PBE+D3 predicts that a 2D form of BiSbSeTe₂ in R3m (number of layers: 2) has a computed band gap of 0.42 eV.
GW (G0W0 from PBE) gives Rb₃Au₃Sb₂ in R3̄m a computed band gap of 1.50 eV.
PBEsol gives Hf₂ZrSnS₈ in C2/m a computed band gap of 0.00 eV.
PBE0 predicts that MgSc2S4 in Fd-3m has a computed band gap of 3.32 eV. When it is measured, the band gap is 3.0 eV (powder, 300 K, optical).
r2SCAN gives a (101̄0)-oriented slab of AlCu (roughly 7 Å in thickness, a {211} face of the cubic parent, outermost copper substituted with silver) a computed band gap of 0.00 eV.
PBEsol gives the (100) facet of Li₂CaGeO₄ in I4̄2m (7.7 Å thick) a computed band gap of 3.43 eV.
HSE06@PBE predicts that the (111) facet of vacancy-ordered double perovskite Rb₂SnBr₆ (12.3 Å thick) has a computed band gap of 2.57 eV.
PBE predicts that NaLiTa₂O₆ in R3 has a computed band gap of 3.33 eV.